Simulation summary

| Formula | Symmetry | System | Method | Remark | Top optical phonon [cm-1] | experiment |
|---|---|---|---|---|---|---|
| AuLi$_{3}$Se$_{2}$ | Cmme, no. 67 | - | PET-OMat-S (machine-learned potential) | without LO-TO splitting | 510 | - |
| gallium phosphide | - | - | PBE+D3 | without LO-TO splitting | 351 | highest zone-centre phonon 367.3 cm⁻¹ (zinc blende, 300 K, Raman scattering) |
| InAlN2 | P3m1 | +2.25% uniaxial strain along [1-100] | DFT-PBEsol | without LO-TO splitting | 699 | - |
| Bi4TeSe3 | R-3m | - | GFN1-xTB (tight binding) | without LO-TO splitting | 167 | - |